DFT results

monoclinic Pb$_5$Si$_4$C$_3$ in No. 6, at a pressure of 1 GPa / DFT (r2SCAN) / a-axis length 7.291 Å / lattice parameter b 3.909 Å / lattice parameter c 9.574 Å / ρ 7.212 g/cc / mean nearest-neighbor separation 2.097 Å / shortest C nearest-neighbour distance 1.354 Å
tetragonal Cu$_2$BaO$_2$ in No. 141, (110) biaxial strain, ε = -3% / hybrid DFT (HSE06) / a-axis length 5.805 Å / lattice parameter c 9.761 Å / ρ 6.004 g/cc / mean nearest-neighbor separation 1.972 Å / shortest O nearest-neighbour distance 1.829 Å / maximum distance from O to its first-shell neighbors 1.829 Å [experiment: unstrained Cu2BaO2 (I41/amd): a = 5.722, c = 10.064 Å (diffraction)]
hexagonal AgBa$_2$LiP$_2$ in No. 187 / DFT-PBEsol / directional harmonic mean hole mass ⟨1/m$_h$*⟩⁻¹ 0.148 m0 / Voigt–Reuss–Hill shear modulus 34.22 GPa / polycrystalline Young's modulus (Hill) 83.84 GPa / c$_{11}$ 107.6 GPa / c$_{12}$ 28.68 GPa
tetragonal InLaCa$_2$Si in No. 107, (001) biaxial strain, ε = -0.5% / r²SCAN+rVV10 / density of states within about 0.2 eV of the Fermi energy 0.936 states/eV per atom